Within LDA, orthorhombic La2ZrS5 in Pnma is found to have a calculated band gap of 0.93 eV.

Within r²SCAN, double perovskite Cs2TlAgBr6 is found to have a calculated band gap of 0.00 eV. In the lab, it shows a band gap of 0.95 eV.

Within HSE, LiGaO2 in Pna21 is found to have a calculated band gap of 5.09 eV. Measurements on it find a band gap of 5.6 eV (powder, optical band gap).

Within r2SCAN+rVV10, cubic CuV2S4 in Fd-3m is found to have a calculated band gap of 0.00 eV. Experiment gives it a band gap of 0 eV (spinel, a metal, no gap).

Within BLYP, triclinic Na2Be4(B2O5)(BO3)2 in P1 is found to have a calculated band gap of 4.99 eV.

calciotantite (CaTa4O11) was studied in MS2, where its calculated band gap equals 3.89 eV. Experimentally, it has a band gap of 4.4 eV (powder).

cubic GdAs in Fm-3m was studied in r2SCAN0, where its calculated band gap equals 0.24 eV.

Within vdW-DF2, cubic Li2S is found to have a calculated band gap of 3.62 eV.

Within PBE0, tetragonal Na3MoO4Cl in P4/nmm (at the r2SCAN geometry) is found to have a calculated band gap of 6.66 eV.

Within r2SCAN0, Ba2V2Te2O11 in P21/m (on the r2SCAN structure) is found to have a calculated band gap of 5.56 eV.

KZn4(BO3)3 in P2/c was studied in HSEsol, where its calculated band gap equals 4.73 eV.

TlAsSe2 in P21/c was studied in revTPSS, where its calculated band gap equals 1.02 eV.

aragonite-type SrCO3 was studied in r2SCANh, where its calculated band gap equals 6.15 eV.

LiGaSe2 in Pna21 (on the r2SCAN structure) was studied in HSE, where its calculated band gap equals 3.18 eV. When it is measured, the band gap is 3.13 eV (295 K, optical transmittance).

Within r2SCAN+D3, ZnAl2O4 spinel is found to have a calculated band gap of 4.84 eV.

monoclinic NaH3Se2O6 in P2_1/c (at the r2SCAN geometry) was studied in an optimally tuned hybrid with spin-orbit coupling, where its calculated band gap equals 7.34 eV. In the lab, it shows an optical gap of 4.95 eV (α, single crystal, 293 K, optical absorption edge).

monoclinic KSb in P2_1/c (using the r2SCAN-rVV10 relaxed structure) was studied in G₀W₀@r2SCAN, where its calculated band gap equals 1.56 eV. Measurements on it find a band gap of 0.9 eV.

Within HSEsol, triclinic BaZnP2O7 in P-1 is found to have a calculated band gap of 6.55 eV.

Within B3LYP, monoclinic Na2Ti3O7 in P2_1/m (at the r2SCAN geometry) is found to have a calculated band gap of 5.06 eV. Experimentally, it has an optical gap of 3.7 eV (pristine, undoped, UV-vis diffuse reflectance).

BeAl6O10 in P21/c was studied in PBE0, where its calculated band gap equals 8.22 eV.

NaCl-type LiBr (at the r2SCAN geometry) was studied in G₀W₀@r2SCAN, plus r2SCAN's shift by spin-orbit coupling, where its calculated band gap equals 7.59 eV. When it is measured, the band gap is 7.6 eV (NaCl structure).

Within HISS, NaCl-type RbBr (using the r2SCAN-rVV10 relaxed structure) is found to have a calculated band gap of 6.06 eV. Measurements on it find a band gap of 7.4 eV (rocksalt).

Within r2SCAN+D3, orthorhombic CsCeCdSe3 in Cmcm is found to have a calculated band gap of 1.09 eV. As measured, CsCeCdSe3 (Cmcm) has a band gap of 2.4 eV (orthorhombic).

cubic CsSnCl3 was studied in r2SCAN0, where its calculated band gap equals 1.94 eV. In the lab, it shows a band gap of 2.83 eV (cubic perovskite, powder, 300 K, UV-visible diffuse reflectance).